Calculated properties

Task: estimate the DFT (r2SCAN) result for ordered KVBr2.5Cl0.5 (space group Amm2) (remark: not the ground state).
Answer: net magnetic moment 0.60 μB per atom

Task: estimate the N12 result for Cu2GeSr (space group R-3m).
Answer: calculated band gap 0.00 eV

Task: estimate the DFT (r2SCAN) result for Ti3Mn2Pd (space group P4/mmm) (on the lattice of Hf3Mn2Pd) (remark: without LO-TO splitting).
Answer: highest zone-center phonon frequency 305 cm⁻¹

Q: What does optB88-vdW give for PtRhCu10 (space group C2/m) (remark: doubtful: it includes the strain energy of another functional's geometry)?
A: The formation energy is -0.03 eV per atom.

Q: What does HSE03 give for AuMoSe4 (space group P2/m)?
A: The volume is 23.3 Å³ per atom.

Q: What does HISS give for F2Ge (space group P2_12_12_1)?
A: The calculated smallest direct gap is 6.185 eV.

Q: What does PET-OMat-S (machine-learned potential) give for MoN3TaW (space group R3)?
A: The volume is 10.5 Å³ per atom.

Q: What does SevenNet-0 (machine-learned potential) give for YInO3 (space group Pnma)?
A: The elastic Debye temperature is 407.2 K.

Q: What does HISS give for Ag2AuTi (space group I4/mmm) (in the unit cell of ScAuAg2)?
A: The density of states within about 0.2 eV of the Fermi level is 0.337 states/eV per atom, the spin polarisation near the Fermi level is -3.27 % and the largest spin moment on one atom is 1.609 μB.

Task: estimate the HSE12s result for ordered In0.5Al0.5Sb (space group P3m1) ((11-20) plane strained biaxially by +3%).
Answer: calculated band gap 0.49 eV

Task: estimate the r2SCAN-L result for Ge2Y (space group P6/mmm) (in the unit cell of YSi2).
Answer: density of states within about 0.2 eV of the Fermi level 0.551 states/eV per atom and mean Fermi velocity 7.154 10⁵ m/s

Task: estimate the PBEsol on HSE06 bands with spin–orbit coupling result for Ge2N2O (space group Imm2) (-0.8% biaxial strain in the (001) plane).
Answer: electron mobility at 300 K (mean over directions) 212.2 cm²/(V s), electron mobility at 300 K (in the strained plane, on average) 208.1 cm²/(V s) and electron mobility at 300 K (normal to the strained plane) 220.4 cm²/(V s)

Task: estimate the DFT (r2SCAN) result for Cu2MgTa (space group P4/mmm) (remark: without LO-TO splitting).
Answer: highest zone-center phonon frequency 263 cm⁻¹

Task: estimate the GFN1-xTB (tight binding) result for ordered InP0.25As0.5Sb0.25 (space group I-4).
Answer: volume 29.1 Å³ per atom

Task: estimate the DD-RSH-CAM result for O6SeSnZn (space group P312) (in the unit cell of CdSnSeO6).
Answer: calculated band gap 3.88 eV

Task: estimate the hybrid DFT (HSE06) result for AlCuRhTi (space group F-43m) (remark: without LO-TO splitting).
Answer: highest zone-center phonon frequency 297 cm⁻¹

Task: estimate the rev-vdW-DF2 result for Ta3W2Zr (space group P4/mmm) (+2% uniaxial strain parallel to [001]).
Answer: calculated band gap 0.00 eV

Q: What does DFT (r2SCAN) give for AuSb (space group Fm-3m)?
A: The lattice constant a is 5.700 Å, the density is 11.43 g/cm³ and the mean distance to the nearest neighbour is 2.850 Å.

Task: estimate the DFT (PBEsol) result for CsRb2ReO4 (space group I-4).
Answer: formation energy -1.68 eV per atom

Q: What does PET-MAD-S 1.6 (machine-learned potential) give for Cd4Mg2S3Se3 (space group P3m1) (ε_biax = +2% in the (0001) plane, all other strains zero)?
A: The energy relative to the unstrained cell is 7.733 meV/atom and the mean in-plane stress, positive in tension is 2.270 GPa.

Task: estimate the MS1 result for rock-salt ScSe ((001) plane strained biaxially by +2%).
Answer: volume 21.3 Å³ per atom
Experimentally, unstrained ScSe (Fm-3m) has a volume of 20.09 Å³/atom (diffraction).

Q: What does DFT-LDA give for hcp Ba (space group P63/mmc) (started as hcp)?
A: The density of states within about 0.2 eV of the Fermi level is 1.432 states/eV per atom and the energy relative to the bcc structure is 7.49 meV/atom.

Q: What does DFT (PBEsol) give for BiNa3Nb2O9 (space group P-3m1)?
A: The calculated smallest direct gap is 1.921 eV.

Q: What does hybrid DFT (HSE06) give for IrPb (space group Cmcm)?
A: The density of states within about 0.4 eV of the Fermi level is 0.344 states/eV per atom.